First-principles data

3C-metallic silver was studied in DFT (PBEsol), where its total EPC strength λ equals 0.124 and its electron mean free path (EMFP) at 300 K equals 52.85 nm. Experimentally, it has an electron–phonon coupling constant of 0.1 (empirical, from tunnelling, Tc and specific heat).
Within r2SCAN meta-GGA, HfSnPtS6 (P3m1, No. 156) is found to have a harmonic mean of the directional hole effective masses of 1.395 m_e.
AgMg3Zn2 (Amm2, No. 38) was studied in r2SCAN meta-GGA, where its a-axis length equals 4.672 angstrom, its lattice constant b equals 8.744 angstrom, its c lattice constant equals 5.180 angstrom, its density ρ equals 4.889 g/cm^3 and its average nearest-neighbor distance equals 2.820 angstrom.
Sn2PbSi (I-42d, No. 122) (+1% axial strain in the [110] direction) was studied in OFR2, where its DOS near EF (about ±0.2 eV) equals 0.066 states/eV per atom.
Within PET-OMat-S (machine-learned potential), scandium monotelluride (P63/mmc, No. 194) is found to have a mean atomic volume of 26 Å^3/atom. As measured, ScTe (P63/mmc) has a volume of 24.71 Å³/atom (293 K, diffraction).
Al5P3As2 (R3m) (+2.4% biaxial strain in the (0001) plane) was studied in r2SCAN meta-GGA, where its strain energy per atom equals 14.09 meV/atom and its average in-plane normal stress (+ tensile, − compressive) equals 4.249 GPa.
Within DFT-LDA, Al3P2As (I-4m2, No. 119) (+1% (110) biaxial strain, out-of-plane dimension fixed) is found to have a strain energy per atom of 2.395 meV/atom and an average in-plane normal stress (+ tensile, − compressive) of 1.831 GPa.
Within PET-OMAD-S+D3(BJ) (machine-learned potential), α-plumbic oxide (Pbcn, No. 60) (-0.5% axial strain in the [100] direction) is found to have a mean atomic volume of 13 Å^3/atom. In experiments on unstrained PbO2 (Pbcn), the volume is 13.49 Å³/atom (diffraction).
Within optB86b-vdW, hydrogen bromide phase III (Cmc21, No. 36) is found to have a mean atomic volume of 22 Å^3/atom. In the lab, it shows a volume of 23.36 Å³/atom (diffraction).
Al5N4As (I-4m2, No. 119) was studied in DFT (PBEsol) (remark: without LO-TO splitting), where its highest optical phonon frequency at Γ equals 725 cm^-1.
Within r2SCAN meta-GGA, TiMoCu (P4/nmm) (-0.75% biaxial strain in the (100) plane) is found to have a total EPC strength λ of 0.261 and an electron mean free path (EMFP) at 300 K of 10.07 nm.
TaVIr2O8 (Immm, No. 71) was studied in SevenNet-0 (machine-learned potential), where its mean atomic volume equals 11 Å^3/atom.